{"compound": "cubic elemental sodium (Na)", "space_group": "No. 229", "system": "at 8 GPa", "measured": "Na (Im-3m) at ambient pressure: C12 6.2 GPa (300 K); Na (bcc, Im-3m) at ambient pressure: shear modulus 2.53 GPa (298 K), Young's modulus 6.8 GPa (298 K), C11 7.69 GPa (single crystal, 299 K, adiabatic)", "method": "PBEsol", "density of states within about 0.2 eV of the Fermi level [states/eV per atom]": 0.358, "mean Fermi velocity [10⁵ m/s]": 11.76, "shear modulus (Hill average) [GPa]": 6.19, "Young's modulus (Hill average) [GPa]": 17.47, "elastic constant C11 [GPa]": 35.37, "elastic constant C12 [GPa]": 31.56}
{"compound": "hexagonal Ti2InC", "space_group": "No. 194", "system": "at 5 GPa", "method": "PET-OMAD-S (machine-learned potential)", "volume [Å³ per atom]": 14.1}
{"compound": "cubic lead difluoride (PbF2)", "space_group": "No. 225", "system": "at 20 GPa", "measured": "PbF2 (cubic, Fm-3m) at ambient pressure: band gap 5.0 eV", "method": "PBE0@PBE", "theoretical smallest direct gap [eV]": 6.329}
{"compound": "rhombohedral elemental antimony", "system": "+0.5% uniaxial strain along [1-100]", "measured": "unstrained Sb (R-3m): volume 29.99 Å³/atom (78 K, diffraction)", "method": "MACE-MPA-0 (machine-learned potential)", "remark": "doubtful: it relaxed to a cell whose proportions differ from the given one's by over 8%", "volume [Å³ per atom]": 32.4}
{"compound": "NiAs-type cobalt monoarsenide", "method": "PET-OMAD-S (machine-learned potential)", "lowest optical phonon at the zone centre (negative if imaginary) [cm⁻¹]": 154.3}
{"compound": "trigonal SbCuS2", "space_group": "No. 156", "measured": "SbCuS2 (Pnma): bulk modulus 49 GPa (single crystal, synchrotron single-crystal XRD in neon)", "method": "PET-MAD-S 1.6 (machine-learned potential)", "bulk modulus [GPa]": 72}
{"compound": "tetragonal iridium(IV) selenide (IrSe2)", "space_group": "No. 136", "measured": "IrSe2 (Pnma): volume 19.35 Å³/atom (diffraction)", "method": "LDA", "volume [Å³ per atom]": 20.2}
{"compound": "shandite-type Rh3Sn2S2", "method": "PBEsol", "resistivity at 300 K [μΩ cm]": 156.7}
{"compound": "α′-Ag3In", "space_group": "Pm-3m", "method": "WC", "density of states within about 0.2 eV of the Fermi level [states/eV per atom]": 0.291, "mean Fermi velocity [10⁵ m/s]": 12.45}
{"compound": "cubic niobium(IV) carbide", "measured": "bulk modulus 281 GPa (powder, synchrotron X-ray diffraction in a diamond anvil cell to 38 GPa)", "method": "PBEsol", "bulk modulus [GPa]": 322}
{"compound": "cubic barium difluoride", "space_group": "No. 225", "system": "+2.4% uniaxial strain along [001], other dimensions held", "measured": "unstrained BaF2 (Fm-3m): smallest direct gap 11.0 eV (far-UV reflectance)", "method": "WC", "theoretical smallest direct gap [eV]": 6.795}
{"compound": "cubic MgAuSb", "space_group": "No. 216", "method": "PBEsol", "volume [Å³ per atom]": 22.4}
{"compound": "hexagonal AuAg2In", "space_group": "No. 187", "method": "r2SCAN", "resistivity times mean free path, ρλ (along c) [10⁻¹⁶ Ω m²]": 12.41, "Poisson's ratio (Hill average)": 0.390, "longitudinal speed of sound in a polycrystal [km/s]": 3.192, "transverse speed of sound in a polycrystal [km/s]": 1.355, "elastic Debye temperature [K]": 171.3}
{"compound": "rock-salt sodium hydride", "system": "at 12 GPa", "measured": "NaH (Fm-3m) at ambient pressure: volume 14.53 Å³/atom (diffraction)", "method": "PBEsol", "volume [Å³ per atom]": 10.3}
{"compound": "hexagonal close-packed zinc metal", "method": "r2SCAN", "remark": "doubtful: the average over energy may be far from the value at the Fermi level itself, and can even change the other way", "density of states within about 0.2 eV of the Fermi level [states/eV per atom]": 0.189}
{"compound": "Nb2CAs MAX phase", "space_group": "P63/mmc", "measured": "resistivity 130 μΩ cm (211 MAX phase, 300 K)", "method": "PBEsol", "resistivity at 300 K [μΩ cm]": 17.1}